In the lab, BiSbSe2Te (alloy, R-3m) shows a band gap of 0.16 eV (300 K, onset of infrared transmittance). With r2SCAN0, we obtain for BiSbSe2Te in R3m a theoretical largest gap near EF of 1.683 eV and a theoretical gap between the highest occupied and lowest unoccupied levels of 1.683 eV.
With DFT-r2SCAN, we obtain for a (010)-oriented surface of GaIn2Sb3 in Imm2 (20.3 Å thick layer) an average distance from each atom to its closest neighbor of 2.727 Å, a vertical distance between the film's topmost and bottommost nuclei of 18.53 Å and a closest atom–atom distance of 2.657 Å.
Calculations on Na4SeSO8 in F222 with WC (remark: doubtful) yield a harmonic average of the effective mass of holes over crystal directions of 6.000 mₑ.
Measurements on Al4SiO8 (mullite, Pbam) find a density of 3.096 g/cm³ (single crystal, 298 K). Calculations on Al4SiO8 in C2/m with DFT-PBEsol yield a unit cell dimension a of 11.82 Å, a b-axis length of 2.875 Å, a c-axis length of 9.084 Å, a mass per unit volume of 3.481 g/cm³, an average distance from each atom to its closest neighbor of 1.777 Å and an angle between the a and c axes of the conventional cell of 125.3 °.
Calculations on a (100)-oriented surface of ZrHf3N4 in Imm2 (7.9 Å thick layer) with DFT-PBE yield an E_vac − EF of 3.93 eV.
Calculations on a (10-10) slab of CV2 (about 10 Å thick, with niobium in place of the outermost vanadium) with DFT-PBEsol yield a theoretical band gap of 0.00 eV.
Calculations on the point defect Cl_Se in a sheet of MoSSe (with 8.33% chlorine) with DFT-r2SCAN (remark: doubtful: a missing or small moment may come from starting with too little spin, or none) yield a ⟨dNN⟩ (dopant site, 3-fold coordination) of 2.494 Å.
When SnO (P4/nmm) is measured, the optical gap is 4.2 eV (nanostructure, 1 layer, electron energy-loss onset). Calculations on a freestanding sheet of stannous oxide in Pmn2_1 (3-layer stack) with HSE06@PBE yield a theoretical band gap of 2.63 eV.
With DFT-PBEsol, we obtain for ZnSnO3 in C2/m a volume per atom of 12.2 Å³ per atom.
With DFT-PBEsol, we obtain for the neutral point defect In_Sc in InScN2 in R-3m (cell size N_atoms = 28) an average outward relaxation of the first-neighbor shell around the defect of 0.044 Å and a largest displacement of a host atom of 0.050 Å.
Calculations on Ta6NbHfSi8 in Amm2 with DFT-PBE yield a volume per atom of 16.3 Å³ per atom.
With revPBE+D3(BJ), we obtain for K2AgSbCl6 in Fm-3m a ΔHf of -1.45 eV/atom.
With DFT-PBE, we obtain for a neutral Sb vacancy in a sheet of BiSbSeTe2 (35-atom cell) a net spin magnetic moment per cell of 0.937 μB and a highest spin magnetic moment among all atomic sites of 0.039 μB.
With BLYP, we obtain for the point defect Sn_Al (next to 9 Al and 3 Ti) in Al10MoTi in R-3 (site fraction 1/40) an average DOS within approximately ±0.4 eV of the Fermi level of 0.385 states/eV per atom.
With DFT-PBEsol, we obtain for Zn4S3Se in P3m1 a volume per atom of 20.0 Å³ per atom.
With PET-OMat-S (machine-learned potential), we obtain for the point defect Br_S in a sheet of WSSe (site fraction 1/12) a substitution energy of 1.16 eV.